orthorhombic ordered Ga0.2Al0.8Sb [Imm2]; DFT-r2SCAN; shear modulus of elasticity: 33 GPa; Young's modulus: 83 GPa
LaDyIn2O6 [Pmn21]; DFT-HSE06 (remark: 4f levels left out); theoretical Eg: 4.29 eV
orthorhombic barium yttrium oxide (BaY2O4) [Pnma]; r2SCAN0; enthalpy of formation: -3.62 eV atom⁻¹
monoclinic dibismuth trisulfate (Bi2(SO4)3) [C2/c]; DFT-r2SCAN; theoretical Kane energy EP of the lowest direct interband transition: 0.90 eV
TiSnO4 [Cmmm]; DFT-HSE06 (remark: without LO-TO splitting); highest-frequency Γ mode without LO–TO splitting: 800 cm-1
rhombohedral In2KSe2 [R-3m], no spin; r2SCAN+rVV10; enthalpy of formation: -0.87 eV atom⁻¹
tetragonal LaVO4 [I41/amd]; DFT-r2SCAN; frequency of the highest optical mode at q = 0 neglecting LO–TO splitting: 884 cm-1; frequency of the most intense Raman mode in the 120–400 cm⁻¹ range: 375 cm-1; dS/dΩ of the strongest Raman line within 120–400 cm⁻¹: 286.4 10⁻⁹ per cm and steradian; peak area of the strongest Raman mode in the 120–400 cm⁻¹ region normalized to the area of the entire spectrum: 26 %; total Raman scattering efficiency in the 120–400 cm⁻¹ range (excluding LO modes): 548.8 10⁻⁹ per cm and steradian [experiment: LaVO4 (monoclinic monazite, P21/c): highest zone-centre phonon 874.1 cm⁻¹ (powder, 300 K, Raman spectroscopy)]
triclinic F3GeTl [P1]; r2SCAN+rVV10; cell volume per atom: 19.3 Å^3/atom
monoclinic Cr2Li3O6V [C2/m]; r2SCAN+U (remark: without scattering by spins); lattice thermal conductivity along the a axis at room temperature from the Boltzmann transport equation with r2SCAN+U: 9.94 W/mK; b-axis lattice thermal conductivity κl at room temperature from Boltzmann transport theory at the r²SCAN+U level: 16.01 W/mK; κL along c at room temperature (r2SCAN+U, phonon BTE): 7.99 W/mK; r2SCAN+U Boltzmann-transport lattice thermal conductivity κl along the highest-κ direction at room temperature: 16.01 W/mK; κl,avg (300 K, isotopically pure, BTE, r²SCAN+U): 11.99 W/mK
BaTiOF4 [Pbcn]; DFT-HSE06; theoretical Eg: 5.06 eV
orthorhombic B6Nb5 [Cmmm]; DFT-r2SCAN; line resistivity at 8 nm linewidth and 300 K (square cross-section, r2SCAN with any spin-orbit coupling correction): 24.3 μΩ-cm; τ_Drude (300 K, r2SCAN, SOC-corrected where applicable): 15.5 fs; electrical resistivity due to phonon scattering at 77 K in the Ziman approximation, using r2SCAN with any correction for spin-orbit interaction: 0.81 μΩ-cm; Drude plasma energy at the r2SCAN level, with any correction for the spin-orbit interaction: 5.04 eV; phonon-limited (1/ρ)(dρ/dT) at room temperature: 0.459 % per K; ρ_max/ρ_min over directions (r2SCAN, SOC-corrected where applicable): 1.27
Ga2AlN3 [Imm2], (132) surface; r2SCAN+rVV10; γ_surf: 2.42 J/m^2
rhombohedral silver chromium diselenide (AgCrSe2) [R3m]; DFT-r2SCAN; compression modulus: 71 GPa [experiment: bulk modulus 57.8 GPa (roughly, at room temperature, from ultrasonic speeds of sound)]
BeSiSb2 [I-42d]; DFT-r2SCAN; enthalpy of formation: 0.03 eV atom⁻¹
triclinic MgO8P2SrV [P-1]; Boltzmann equation in r2SCAN+U (remark: without scattering by spins); ratio of maximum to minimum directional lattice thermal conductivity at room temperature from the Boltzmann transport equation with r2SCAN+U: 1.48; κ_lat along the lowest-conductivity axis (T = 300 K, BTE, r²SCAN+U): 2.15 W/mK; average lattice thermal conductivity at room temperature (r2SCAN+U): 2.59 W/mK
Fe3Al2Si4 [Cmcm]; DFT-r2SCAN; density: 5.06 g/cm³; energy relative to the most stable decomposition products: 26 meV atom⁻¹; cohesive energy Ec: 4.68 eV atom⁻¹; DOS at EF: 0.17 per eV per atom